When the bismuth iron oxide BiFeO$_{3}$ (space group R3m) is calculated with DFT (r2SCAN), the calculated band gap is 0.7 eV.

When the tantalum vanadium sulfide TaVS$_{2}$ (space group R-3m) is calculated with DFT (PBE), the calculated band gap is 0.0 eV.

When Hg$_{5}$S$_{3}$SeTe (space group R3m) is calculated with DFT (PBEsol), the calculated band gap is 0.0 eV.

When CsBe$_{2}$BO$_{3}$F$_{2}$ (space group R32) (external pressure of 5 GPa) is calculated with HSE06@PBE, the calculated band gap is 8.5 eV. In experiments on CsBe2BO3F2 (R32) at ambient pressure, the optical gap is 8.23 eV (UV absorption edge).

When 3C-SiC is calculated with optB88-vdW, the calculated band gap is 1.5 eV. In the lab, it shows a band gap of 2.3 eV (3C, indirect).

When CrS2 (space group P-3m1) is calculated with rev-vdW-DF2, the calculated band gap is 0.0 eV.

We ran DFT-LDA on SrSO3 (space group P21/m) and found that its calculated band gap is 4.1 eV.

When the strontium calcium hafnium oxide SrCaHf$_{2}$O$_{6}$ (space group P4/mmm) is calculated with DFT-LDA, the calculated band gap is 3.6 eV.

We ran hybrid DFT (HSE06) on a two-dimensional crystal of Bi$_{2}$OSe$_{2}$ and found that its calculated band gap is 1.6 eV.

When the silver zinc gallium sulfide AgZn$_{2}$GaS$_{4}$ (space group Pmn2$_{1}$) is calculated with HSE06@PBE, the calculated band gap is 2.8 eV.

When the aluminum niobium oxide AlNbO$_{4}$ (space group P-4m2) is calculated with RPBE, the calculated band gap is 2.2 eV.

We ran HSE06@PBE on the indium gallium aluminum oxide In$_{2}$GaAlO$_{6}$ (space group Cm) ((001) in-plane biaxial strain of +2%) and found that its calculated band gap is 3.0 eV.

When cubic perovskite BaTiO$_{3}$ ([111] axis strained by -3.6%, remaining dimensions unchanged) is calculated with GW (G₀W₀@PBE), the calculated band gap is 3.0 eV. When unstrained BaTiO3 (Pm-3m) is measured, the band gap is 3.41 eV (thermal gap from high-temperature equilibrium conductivity (above 600 C), conductivity minimum vs PO2).

We ran DFT-LDA on the molybdenum iron cobalt boride Mo$_{4}$FeCoB$_{4}$ (space group P4/m) ((110) in-plane biaxial strain of +1%) and found that its calculated band gap is 0.0 eV.

When O2-type LiCoO2 (-2.25% biaxial strain in the (0001) plane) is calculated with hybrid DFT (HSE06), the calculated band gap is 4.2 eV.

We ran DFT (PBEsol) on ordered Sn$_{0.125}$Ge$_{0.75}$Si$_{0.125}$ (space group Cm) ((001) in-plane biaxial strain of -3%) and found that its calculated band gap is 0.0 eV.